Simulation summary

When MnCoSi in Pnma is calculated with rVV10, the near-Fermi-level density of states (DOS, window half-width ≈ 0.4 eV) is 0.786 states/eV per atom, the spin polarization P close to the Fermi level is -12.65 % and the maximum site-projected spin moment is 2.609 Bohr magnetons. Experimentally, it has an ordered moment of 2.2 μB (for Mn, roughly, in the non-collinear state).